Crystal	Space group	Case	Method	Remark	Result	measured
GeSSnTe	R3m	-	r2SCAN+rVV10	doubtful: it includes the strain energy of another functional's geometry	E_form -0.24 eV/atom	-
bulk Janus 3R-MoSSe	-	sheet, 2-layer-thick film	LDA+SOC	doubtful	ionization potential 4.74 eV	-
chalcopyrite silver gallium disulfide	-	-	PBE0@PBE	-	calculated band gap 2.66 eV	band gap = 2.73 eV
FeSe	P63/mmc	(10-10) surface, 6.4 Å film	DFT (PBEsol)	-	average nearest-neighbour interatomic distance 2.417 Å; slab thickness between the outermost nuclei 5.278 Å; min. internuclear distance 2.382 Å	-
K2CdSiSe4	I-4	(100) surface, 11.3 Å film	MACE-MPA-0 (machine-learned potential)	-	γ_surf 0.20 J/m2	-
ScTe (scandium monotelluride)	P6₃/mmc	Cl atom occupying a Te lattice site (Cl_Te) (site 1 of 2), 6.25% Cl-doped	r2SCAN meta-GGA	-	DOS within ~0.4 eV of EF 0.650 states/eV per atom	-
AuGa	Pnma	(100) facet, film thickness 15.5 Å	r2SCAN meta-GGA	-	DOS within ~0.2 eV of EF 0.311 states/eV per atom	-
3C-carborundum	-	(110) facet, H-terminated 10.8 Å slab	DFT (PBE)	-	ionization potential 5.09 eV	-
AlAs (aluminium arsenide)	Imm2	(110) biaxial strain, ε∥ = -1.6%	r2SCAN meta-GGA	-	calculated largest eigenvalue gap in the neighborhood of the Fermi level 1.573 eV; calculated HOMO-LUMO energy gap ΔEHL 1.573 eV	unstrained AlAs (F-43m): band gap = 2.16 eV
BrCa₂Cl₃	P6̄m2	(112̄0) facet, film thickness 7.1 Å	revPBE+D3(BJ)	doubtful: it includes the strain energy of another functional's geometry	γ_surf 0.21 J/m2	-
zincblende gallium mononitride	F4̄3m	(110) facet, film thickness 9.5 Å	DFT (PBEsol)	-	calculated band gap 1.60 eV	bulk GaN (zincblende, F-43m): band gap = 3.3 eV (0 K, direct)
CGe₃Si₄	P4̄3m	-	DFT (PBE)	-	bulk modulus 92 GPa	-
S₃Se₅Ta₄	-	sheet	DFT (PBE)	-	work function Φ 5.52 eV	-
BaSeS	Cc	(010) surface, 7.2 Å film	DFT (PBEsol)	-	average nearest-neighbour interatomic distance 2.557 Å; slab thickness between the outermost nuclei 5.659 Å; min. internuclear distance 2.238 Å	-
NiO8Cl2	R-3	sheet, 1 layer	LDA+U	-	conduction band minimum below the vacuum level 5.43 eV	-
Al₃Li	I4/mmm	(100) facet, film thickness 10.1 Å	PW91	-	DOS within ~0.2 eV of EF 0.395 states/eV per atom	-
PdTe₂ (palladium ditelluride)	P3̄m1	(112̄0) facet, film thickness 6.1 Å	r2SCAN meta-GGA	doubtful: it includes the strain energy of another functional's geometry	γ_surf 0.59 J/m2	-
CoTiO3	R-3	-	r2SCAN meta-GGA	doubtful: it includes the strain energy of another functional's geometry	E_form -2.46 eV/atom	formation enthalpy = -291.5 kcal/mol (298 K)
HfSi₂Ti	P2₁/m	(010) facet, film thickness 3.7 Å	DFT (PBE)	doubtful	work function Φ 4.22 eV	-
PPdTe	Cm	(010) facet, film thickness 3.6 Å	DFT-LDA	-	DOS within ~0.2 eV of EF 0.415 states/eV per atom	-
KNbF6	P42/mcm	Sn substituting for Nb, 1 in 4	DFT (PBEsol)	-	total spin moment ms of the cell 0.998 μ_B; maximum site-projected spin moment 0.118 μ_B	-
AlGa₅P₆	P3m1	Cd atom occupying an Al lattice site (Cd_Al), substituted fraction x = 1/4	AM05	doubtful	total spin moment ms of the cell 0.045 μ_B; maximum site-projected spin moment 0.005 μ_B	-
ilmenite-type ZnSnO3	R-3	(0001) surface, 4.8 Å film	DFT (PBE)	-	conduction band minimum below the vacuum level 4.34 eV	-
AlGe₃Si₄Ti₄	C2	-	DFT (PBE)	-	cell volume per atom 15.2 A^3/atom	-